Experimentally, K2Ta3Cl9 (C2/m) has a volume of 25.31 Å³/atom (293 K, diffraction).
Task: estimate the r2SCAN+rVV10 result for monoclinic K$_2$Ta$_3$Cl$_9$ (space group C2/m, no. 12).
Answer: volume 25 Å³ per atom

Task: estimate the r2SCAN+rVV10 result for orthorhombic Na$_3$Ga$_2$Sn$_2$Bi (space group Cmcm, no. 63).
Answer: formation energy -0.3 eV per atom